First-principles data

4H-PbI2 in No. 186, carriers: holes by PBEsol, with HSE06's band energies → relative contribution of acoustic modes to the resistivity of holes, to the nearest 5% 5 %, HSE06 valence-band density-of-states mass 0.58 m_0
delta-YH2 in No. 225 by r²SCAN with the coupling to phonons → linear specific heat coefficient at the r2SCAN level 1.98 mJ/(mol K²)
AuNbS2 in No. 194 by GGA-PBEsol → net spin moment 0.00 μB per atom
wurtzite AlN by r²SCAN → mean atomic volume 10.4 Å³/atom [measured: volume = 10.43 Å³/atom (diffraction)]